DFT results

Crystal, Symmetry, Case, Functional, Remark, Result, lab value
trigonal NaCaLaBr6 (sodium calcium lanthanum bromide), No. 143, (11-20) in-plane biaxial strain of -1.5%, HSE06+BSE, doubtful, E_b^exc of the direct-exciton ground state 0.904 eV; first bright exciton energy E_X 4.168 eV; RI at 589 nm (incl. excitons) 2.148, -
LiGaO2, I-42d, -, DFT-PBEsol, without LO-TO splitting, highest Γ-point phonon frequency 683 cm⁻¹, -
Ag2Sb2SeS5, Cm, -, MACE-MPA-0 (machine-learned potential), -, cell volume per atom 22.9 Å³/atom, -
trigonal BaMn2P2 (barium manganese phosphide), No. 164, -, PBEsol+U+SOC, -, average DOS within approximately ±0.2 eV of the Fermi level 0.719 states/eV per atom; largest local spin magnetic moment μ_spin 1.810 Bohr magnetons; largest absolute orbital contribution to an atom's magnetic moment 0.010 Bohr magnetons, "BaMn2P2 (I4/mmm): ordered moment = 4.2 μB (for Mn, give or take 0.1, at a low temperature)"
cubic Ni-In-Sn compound Ni4In7Sn, No. 215, -, DFT-HSE06, -, arithmetic mean of the Voigt and Reuss shear moduli 36.82 GPa; Young's modulus (Voigt–Reuss–Hill average) 97.10 GPa; maximum zone-centre vibrational frequency of the computational cell 192.9 cm⁻¹; ν_VRH 0.318; longitudinal wave velocity of the polycrystalline aggregate 4.111 km s⁻¹; aggregate shear-wave velocity V_S 2.122 km s⁻¹, -
triclinic ordered Ta0.5Nb0.5As0.5P1.5, No. 1, -, DFT-r2SCAN, -, cell length a 3.315 angstrom; unit-cell edge length b 4.784 angstrom; unit-cell parameter c 6.930 angstrom; ρ 7.379 g/cm3; average nearest-neighbor distance ⟨d_NN⟩ 2.502 angstrom; average bond length from As to its 6 closest atoms 2.644 angstrom, -
cubic Ca-Pd-Cu compound CaPdCu4, No. 216, -, HISS, -, calculated band gap E_g 0.00 eV, -
tetragonal HfMo2CN2, No. 107, -, DFT-HSE06, -, average DOS within approximately ±0.2 eV of the Fermi level 0.249 states/eV per atom, -
RhRu, Pm-3m, on the lattice of RhAl, HSE12, -, average DOS within approximately ±0.2 eV of the Fermi level 1.305 states/eV per atom; ⟨v_F⟩ 4.665 10⁵ m/s, -
rhombohedral Sc4In2YN7 (scandium indium yttrium nitride), No. 160, -, DFT-r2SCAN, -, conduction-band effective mass 0.52 m_e, -
rhombohedral FrKF2 (francium potassium fluoride), No. 166, (0001) in-plane biaxial strain of -1.2%, PET-MAD-S 1.6 (machine-learned potential), -, cell volume per atom 24.3 Å³/atom, -
monoclinic Y-Rh-Ni compound YRhNi2, No. 12, -, GAM, -, average DOS within approximately ±0.4 eV of the Fermi level 1.136 states/eV per atom; spin polarization near the Fermi level -49.54 %; largest local spin magnetic moment μ_spin 0.470 Bohr magnetons, -
orthorhombic La-Pd-Zn compound LaPd4Zn, No. 65, -, DFT-HSE06, -, average DOS within approximately ±0.2 eV of the Fermi level 0.283 states/eV per atom, -
rhombohedral ordered Si0.5Ge0.3Sn0.2, No. 160, -, DFT-PBEsol, without LO-TO splitting, highest Γ-point phonon frequency 467 cm⁻¹, -
tetragonal Mo-Cu compound MoCu4, No. 87, -, DFT-PBEsol, -, formation enthalpy 0.30 eV per atom, -
YSc4InN6, P-3m1, -, DFT (LDA), -, calculated lowest direct band-gap energy E_dir 1.058 eV, -
CsLi2As, R-3m, -, GW (G0W0@r2SCAN), -, calculated lowest direct band-gap energy E_dir 1.568 eV, -
rhombohedral Ba3As2O8, No. 166, using the Ba3Ta2O8 cell parameters, DD-RSH-CAM, -, calculated lowest direct band-gap energy E_dir 8.071 eV, -
cubic Mg-Ti-Zn-Pt compound MgTiZnPt, No. 216, -, DFT-PBEsol, -, ν_VRH 0.325; longitudinal wave velocity of the polycrystalline aggregate 4.758 km s⁻¹; aggregate shear-wave velocity V_S 2.422 km s⁻¹; elastic Debye temperature θ_D 325.5 K, -
orthorhombic TaHfSi (tantalum hafnium silicide), No. 69, -, DFT-PBEsol, -, minimum optical phonon frequency ω_min at the Γ point (imaginary modes negative) 110.4 cm⁻¹; electron-phonon coupling constant λ 0.383; electron mean free path at 300 K 5.372 nm, -
ScNbO4, I41/a, -, DFT-r2SCAN, -, direction-averaged hole mass m_h (harmonic mean) 1.854 m_e, -
3C-carborundum, -, (111) in-plane biaxial strain of +3%, DFT-r2SCAN, without LO-TO splitting, highest Γ-point phonon frequency 785 cm⁻¹, "unstrained SiC (3C (zinc blende), F-43m): highest zone-centre phonon = 797.5 cm⁻¹ (292 K, FTIR reflectance)"
CsRbMg3SiAs4, P2, +1.5% shear strain between [010] and [100], DFT-HSE06, -, calculated band gap E_g 1.74 eV, -
tetragonal ordered KLiSe0.5Te0.5, No. 99, "+2.4% strain along [110], no Poisson relaxation", HISS, -, calculated lowest direct band-gap energy E_dir 3.530 eV; strain energy 2.199 meV/atom; applied uniaxial stress (σ > 0 for tension) 1.049 GPa, -